DFT results

crystal  space group  case  method  result  lab value
MoHfN$_2$  P$\bar{3}$m1, No. 164  -  PBE  enthalpy of formation -0.9 eV/atom  -
GaScAlN3  Imm2  -  LDA  ρ$_{calc}$ 5.354 g/cm³; mean NN distance 2.053 Å; a-axis lattice constant 2.978 Å; unit-cell parameter b 4.307 Å; lattice parameter c 8.883 Å; average distance from the Ga site to its 6 nearest neighbors 2.119 Å  -
NaLiTe2  P3m1  -  SevenNet-l3i5 (machine-learned potential)  atomic volume 29 Å3/atom  -
Ga$_2$CO  P3m1, No. 156  at 2.5 GPa  PBE  electronic density of states near the Fermi level (within about 0.2 eV) 0.128 states/eV per atom  -
VTaO$_5$  I4mm, No. 107  -  PBE  ρ$_{calc}$ 4.260 g/cm³; mean NN distance 1.814 Å; a-axis lattice constant 5.137 Å; lattice parameter c 9.214 Å; average distance from the V site to its 5 nearest neighbors 1.807 Å  -
SiGeO$_4$  Cmmm, No. 65  -1.5% uniaxial strain along [001]  HSE06@PBE  computed smallest direct gap 4.805 eV  -
GaAl$_2$YN$_4$  I4/mmm, No. 139  -  PBE  computed bandgap energy 1.5 eV  -
fcc In  -  -  PBE  atomic volume 27 Å3/atom  In (I4/mmm): volume 25.49 Å³/atom (diffraction)
Al3V3N8  R3  -  PET-OMat-S (machine-learned potential)  enthalpy of formation -0.9 eV/atom  -
AlGa$_2$As$_3$  I$\bar{4}$m2, No. 119  +1% uniaxial strain along [110]  PBE  lowest q = 0 optical phonon frequency ν$_{opt}$ (minus sign if imaginary) 72.49 1/cm  -
L12 Ir$_3$Sc  -  on the lattice of ScPt3  WC  electronic density of states near the Fermi level (within about 0.2 eV) 1.064 states/eV per atom; Fermi-surface average of v$_F$ 3.884 10⁵ m/s  -
NaYS2  R-3m  -  r²SCAN  computed bandgap energy 2.7 eV  NaYS2 (R-3m): band gap 4.01 eV (doped, band edge in photoluminescence excitation)